Computed values

- Zn3O2S [Imm2], at 3 GPa: PET-OMAD-S (machine-learned potential) V/N 13.6 Å³ per atom
- ordered AlAs0.75Sb0.25 [Pmm2]: DFT (PBEsol) (remark: doubtful) V/N 24.4 Å³ per atom
- SrCaHfZrO6 [F-43m]: DFT (PBEsol) V/N 13.8 Å³ per atom
- ordered Zr0.5Ti0.5O2 [I-4m2], biaxially strained by -3% in the (001) plane: DFT (PBEsol) V/N 12.5 Å³ per atom
- ReSTe [P63mc]: PBE+D3(BJ) V/N 19.8 Å³ per atom; vs measured: ReSTe (F-43m): volume = 21.19 Å³/atom (diffraction)
- PtSi (platinum silicide) [Pm-3m]: DFT (PBEsol) V/N 14.1 Å³ per atom; vs measured: PtSi (Pnma): volume = 14.95 Å³/atom (diffraction)
- Ta3VS10 [Pmm2], at 4 GPa: MACE-MPA-0 (machine-learned potential) V/N 20.9 Å³ per atom
- ZrNbC2 [P-6m2]: PET-OMat-S (machine-learned potential) V/N 12.6 Å³ per atom
- ordered Cd0.5Zn0.5O [R-3m], at 12 GPa: PET-OMat-S (machine-learned potential) V/N 11.1 Å³ per atom
- ordered Hf0.75Ti0.25O2 [Immm], biaxially strained by +0.75% in the (001) plane: PET-OMAD-S (machine-learned potential) V/N 12.0 Å³ per atom
- V2N (divanadium nitride) [P-3m1]: DFT (PBEsol) V/N 10.3 Å³ per atom
- fluorite-type cobalt disilicide, +1% uniaxial deformation along [111]: PET-OMat-S (machine-learned potential) V/N 12.9 Å³ per atom; vs measured: unstrained CoSi2 (Fm-3m): volume = 12.87 Å³/atom (diffraction)
- cinnabar-type mercury telluride, at 0.5 GPa: rev-vdW-DF2 V/N 31.6 Å³ per atom; vs measured: HgTe (F-43m) at ambient pressure: volume = 33.85 Å³/atom (diffraction)
- Co2NiPt [I4/mmm]: EAM (force field) V/N 11.7 Å³ per atom
- ZrSiO4 [Cmc21]: DFT (PBE) V/N 23.8 Å³ per atom; vs measured: ZrSiO4 (I41/amd): volume = 10.97 Å³/atom (diffraction)
- AuCoSn2 [Imm2]: DFT-LDA V/N 18.6 Å³ per atom